tetragonal Ag$_2$InN$_2$I (I$\bar{4}$m2) by PET-OMAD-S (machine-learned potential) → bulk elastic modulus 101 GPa
rhombohedral PtCoO$_2$(11$\bar{2}$0) surface (R$\bar{3}$m), 7.0 Å thick by DFT (PBEsol) → nearest-neighbor distance averaged over all atoms 1.885 angstrom, film thickness (nucleus to nucleus) 5.590 angstrom, shortest nearest-neighbor distance 1.838 angstrom
WZrSi2 (Pmc21), (010) surface, 5.0 Å film by optB88-vdW → calculated band gap E$_g$ 0.00 eV
beta-antimony tetroxide by DFT (r2SCAN) → calculated band gap E$_g$ 2.68 eV; vs expt.: SbO2 (Pna21): band gap = 3.26 eV (powder, UV-vis absorption at room temperature)
hexagonal niobium diselenide (P6$_3$/mmc), neutral Se monovacancy (site 1 of 2), 36-atom simulation cell, Nb-rich chemical potentials by MACE-MPA-0 (machine-learned potential) (remark: doubtful: it includes the strain energy of another functional's geometry) → energy of formation 0.83 eV
Nb2SiC (P4/mmm) by DFT (PBE) → volume per atom 14.2 Å3/atom
MoSnSi (P3212), Al substituting for Sn, 11.1% Al by DFT (PBEsol) → a-axis length 4.902 angstrom, c-axis lattice parameter 6.933 angstrom, ⟨d⟩ from the doped site to its 10 NNs 2.696 angstrom, relative variation of the volume per atom -1.353 %
L10 TiGa (P4/mmm) by DFT (PBE) (remark: doubtful: it includes the strain energy of another functional's geometry) → formation energy from the elements -0.45 eV atom⁻¹
Ba3Sr3GaBiO2 (P-4m2), neutral Sr vacancy (12-fold site), 30-atom cell by DFT (PBE) → mean outward relaxation of the nearest neighbours around the defect 0.276 angstrom, maximum host-atom displacement 0.526 angstrom
tetragonal CsTlClBr(110) surface (P4mm), 3.4 Å thick by HSE06@PBE → electron affinity (EA) 1.75 eV
Fe4CoNi3Al8 (Pm-3m) by PET-OMat-S (machine-learned potential) → G$_H$ 107.8 GPa, E$_{Hill}$ 267.8 GPa, maximum phonon frequency at Γ (simulation cell) 400.5 cm^-1, mixing energy relative to FeNiAl$_2$ and FeCoAl$_2$ in the Fm$\bar{3}$m structure -10.20 meV/atom, Hill-averaged Poisson ratio 0.243, longitudinal sound velocity v$_l$ (polycrystalline) 7.296 km s⁻¹
monoclinic GaAl$_5$P$_2$Sb$_4$ (Cm), neutral Ga self-interstitial, pure-element reservoirs, 36-atom supercell by DFT (PBE) (remark: doubtful: it includes the strain energy of another functional's geometry) → energy of formation 1.61 eV
In2GaAs3 (Imm2), (100) surface, 4.2 Å film by DFT (PBEsol) → nearest-neighbor distance averaged over all atoms 2.482 angstrom, film thickness (nucleus to nucleus) 2.686 angstrom, shortest nearest-neighbor distance 2.413 angstrom
tetragonal ordered Hf$_{0.5}$Zr$_{0.5}$S$_2$(100) surface (I$\bar{4}$m2), 5.1 Å thick by DFT (PBE) → E$_{vac}$ − E$_{VBM}$ 6.27 eV
InGa4Sb5 (Cm), neutral H interstitial, 30-atom cell by DFT (PBEsol) (remark: doubtful) → total magnetization of the cell 0.373 μ_B, largest on-site spin moment 0.054 μ_B
orthorhombic hafnium oxide(001) surface (Pbca), 5.0 Å thick by DFT (PBEsol) → nearest-neighbor distance averaged over all atoms 2.010 angstrom, film thickness (nucleus to nucleus) 4.214 angstrom, shortest nearest-neighbor distance 1.952 angstrom
GaAl5P3As3 (P3m1), neutral P-on-As antisite (site 2 of 3), 48-atom cell by DFT (r2SCAN) → mean outward relaxation of the nearest neighbours around the defect -0.056 angstrom, maximum host-atom displacement 0.075 angstrom
TaNbSb2 (Imm2), (010) surface, 5.6 Å film by PET-OMat-S+D3(BJ) (machine-learned potential) → surface energy γ 2.04 J/m2
Na4TiO4 (P-1) by hybrid DFT (HSE06) → calculated band gap E$_g$ 4.93 eV
tetragonal SnPbSi$_2$Ge$_4$ (I$\bar{4}$), neutral Si self-interstitial, simulation box of 32 atoms by DFT (PBE) → maximum host-atom displacement 0.144 angstrom
2H-molybdenum diselenide (P6$_3$/mmc), neutral Mo monovacancy, (0001)-oriented, in-plane biaxial strain of +3.6%, supercell size 24 atoms by DFT (LDA) → calculated gap between the highest occupied and lowest unoccupied levels 0.000 eV
Cs2Li2Br3Cl (P4mm) by revPBE+D3(BJ) → formation energy from the elements -1.97 eV atom⁻¹
tetragonal Ti$_2$TaCo$_9$ (P4/mmm) by DFT (PBE) → density of states within about 0.4 eV of the Fermi energy 1.299 states/eV per atom
α-bismuth(10$\bar{1}$1) surface, 15.1 Å thick by RPBE → work function Φ 4.14 eV; vs expt.: Bi (R-3m): work function = 4.32 eV (mean of literature values)
orthorhombic HfTi$_2$GeO$_8$ (Cmm2), neutral O monovacancy (site 1 of 4), pure-element reservoirs, 24-atom supercell by TPSS (remark: doubtful: it includes the strain energy of another functional's geometry) → energy of formation 4.00 eV
Fe2B (I4/mcm), (101) surface, 8.0 Å film by DFT (r2SCAN) (remark: doubtful: it includes the strain energy of another functional's geometry) → surface energy γ 2.63 J/m2
t-barium tetrafluorostannate, sheet, 2L by PBEsol+D3 → calculated band gap E$_g$ 3.35 eV
rhombohedral dibarium nitride(10$\bar{1}$1) surface (R$\bar{3}$m), 16.8 Å thick by AM05 → work function Φ 0.15 eV
orthorhombic TiTa$_2$NbO$_8$(010) surface (Imm2), 3.4 Å thick by DFT (PBEsol) (remark: doubtful) → magnetization M 0.06 μ_B/atom
rhombohedral ZrVN$_2$(10$\bar{1}$0) surface (R$\bar{3}$m), 3.6 Å thick by PET-MAD-S 1.6 (machine-learned potential) → surface energy γ 2.09 J/m2
monoclinic BiSbTe$_3$ (P2/m), sheet, 1L by hybrid DFT (HSE06) → E$_{vac}$ − E$_{VBM}$ 5.35 eV
β-zirconium nitride chloride, sheet, 3L by DFT (r2SCAN) → calculated band gap E$_g$ 2.09 eV; vs expt.: bulk ZrNCl (R-3m): band gap = 3.0 eV